{"compound": "orthorhombic Ta4Mn3Fe", "space_group": "Pmmm, orthorhombic", "method": "SCAN+rVV10", "net magnetic moment [μB per atom]": 0.12}
{"compound": "orthorhombic TiAg", "space_group": "Pmma, orthorhombic", "method": "LDA (VWN)", "remark": "doubtful: the result may owe much to the strain of another method's geometry", "net magnetic moment [μB per atom]": 0.30}
{"compound": "tetragonal CoPd3", "space_group": "I4/mmm, tetragonal", "method": "HISS", "net magnetic moment [μB per atom]": 0.79, "expt.": "CoPd3 (alloy, Fm-3m): saturation moment per atom 0.85 μB (magnetic induction)"}
{"compound": "orthorhombic MnCo3Ga2", "space_group": "Cmmm, orthorhombic", "method": "r2SCAN meta-GGA", "net magnetic moment [μB per atom]": 0.89}